Formula  Symmetry  Method  Compression modulus [GPa]  lab value
CuSb  #194  r2SCAN+rVV10  97  -
Fe12SiB5  #97  DFT (r2SCAN)  229  -
CdMgSi2P4  #82  r2SCAN+rVV10  83  -
HgPdLa  #189  DFT (r2SCAN)  82  -
CaGaTiP3O12  #161  r2SCAN+U  143  -
ZrSi2-type HfSi2  -  r2SCAN+rVV10  139  -
fcc Y  Fm-3m  DFT (r2SCAN)  38  Y (P63/mmc): bulk modulus = 41.2 GPa (298 K)
Sc3Te2Se2  C2/m  DFT (r2SCAN)  54  -
LaPS  #62  DFT (r2SCAN)  73  -
cubic FeGe  -  DFT (r2SCAN)  106  bulk modulus = 135 GPa (cubic B20, 230 K, high-pressure synchrotron powder diffraction)
SbO3H  #14  DFT (r2SCAN)  63  -
D019 Rh3Mo  #194  DFT (r2SCAN)  297  -